Q: What does PBEsol give for the tetragonal RuNiSi4(101) surface (P4/mmm) (slab thickness = 9.5 Å)?
A: The density of states within about 0.2 eV of the Fermi energy is 0.519 states/eV per atom.

Task: estimate the PBE result for Cs3ScV2O8 (P-3m1).
Answer: mean atomic volume 18.7 Å³/atom

Q: What does r2SCAN give for the B20 RuSi(001) surface (slab thickness = 9.5 Å) (remark: doubtful: it includes the strain energy of another functional's geometry)?
A: The surface energy σ is 2.30 J/m2.

Task: estimate the PBE result for orthorhombic SrHfO3 (Imma).
Answer: mean atomic volume 13.9 Å³/atom

Task: estimate the PBEsol result for the rock-salt GdS(110) surface (slab thickness = 5.9 Å) (remark: not the ground state).
Answer: magnetic moment 3.52 Bohr magnetons per atom

Q: What does PBE give for a (0001) film of Fe3Co2 (about 8 Å thick ({111} on the underlying cubic axes))?
A: The work function Φ is 4.34 eV.

Q: What does SevenNet-l3i5 (machine-learned potential) give for a Mg_Si (q = 0) center in rhombohedral MgSiO3 (R32) (40-atom supercell, referenced to the pure elements)?
A: The E_f is 3.61 eV.

Task: estimate the PBEsol result for rhombohedral Al2NP (R3m).
Answer: heat of formation -0.70 eV atom⁻¹

Q: What does LDA give for FeCo2Pt (C2/m)?
A: The magnetic moment is 1.50 Bohr magnetons per atom.

Q: What does PBEsol give for orthorhombic ordered GaP0.25As0.5Sb0.25 (Pmm2)?
A: The mean atomic volume is 23.3 Å³/atom.

Task: estimate the r2SCAN result for the (110) surface of SiO2 (C2221) (13.0 Å film).
Answer: mean distance to the closest neighbouring atom 1.580 Å, film thickness (nucleus to nucleus) 11.46 Å and closest atom–atom distance 1.525 Å

Q: What does LDA give for the orthorhombic GaAl2As3(001) surface (Immm) (slab thickness = 16.8 Å)?
A: The surface energy σ is 0.95 J/m2.

Q: What does PET-OMat-S (machine-learned potential) give for Rb2Sn4Cl5Br5 (Cm)?
A: The mean atomic volume is 33.9 Å³/atom.

Q: What does PBEsol give for the rhombohedral B2NP(11-20) surface (R3m) (slab thickness = 13.0 Å)?
A: The mean distance to the closest neighbouring atom is 1.646 Å, the film thickness (nucleus to nucleus) is 12.41 Å and the closest atom–atom distance is 1.482 Å.

Task: estimate the r2SCAN+D3(BJ) result for a freestanding sheet of trigonal Mg2H2O3 (P-3m1) (1-layer slab).
Answer: VBM depth below vacuum 3.99 eV

Task: estimate the rigid-ion Morse (force field) result for tetragonal MgO (P42/mnm).
Answer: mean atomic volume 12.6 Å³/atom
Measurements on MgO (Fm-3m) find a volume of 9.35 Å³/atom (300 K, diffraction).

Task: estimate the MACE-MPA-0 (machine-learned potential) result for a Fe_Al center in trigonal CaAl2Si2 (P-3m1) (1 out of 12).
Answer: substitution energy 0.60 eV

Task: estimate the optB88-vdW result for a Mn_Li center in tetragonal LiInO2 (1 out of 8) (remark: doubtful: it includes the strain energy of another functional's geometry).
Answer: substitution energy 2.37 eV

Q: What does PBE give for monoclinic OsFe2NiB4 (Pm)?
A: The density of states within about 0.4 eV of the Fermi energy is 0.586 states/eV per atom, the spin polarisation near the Fermi level is -38.57 %, the highest spin magnetic moment among all atomic sites is 1.444 μB and the mixing enthalpy with respect to Pm OsFe3B4 and Pm OsNi3B4 is -13.38 meV atom⁻¹.

Q: What does LDA give for orthorhombic In2PBr (Pmn21)?
A: The G_Hill is 12.20 GPa, the VRH Young's modulus is 30.65 GPa and the Poisson's ratio (Voigt–Reuss–Hill average) is 0.256.

Q: What does SevenNet-l3i5 (machine-learned potential) give for a V_As (q = 0) center (site 3 of 3) in hexagonal TaNb5As6 (P-6m2) (36-atom supercell, referenced to the pure elements)?
A: The E_f is 3.30 eV.

Task: estimate the r2SCAN result for Pt substituting for Fe in Ni3Fe (I4/mmm) (1 in 8).
Answer: density of states within about 0.4 eV of the Fermi energy 0.823 states/eV per atom, spin polarisation near the Fermi level -64.80 %, total magnetization of the cell 38.56 μB and highest spin magnetic moment among all atomic sites 3.198 μB

Q: What does PBE+D3(BJ) give for a freestanding sheet of monoclinic ordered WSe0.25Te1.75 (Pm) (2-layer-thick film)?
A: The cleavage energy is 0.58 J/m2.

Task: estimate the PBE+D3(BJ) result for rhombohedral ordered Mg0.5Zn0.5S0.5Se0.5 (R3m) (remark: doubtful: it includes the strain energy of another functional's geometry).
Answer: heat of formation -1.00 eV atom⁻¹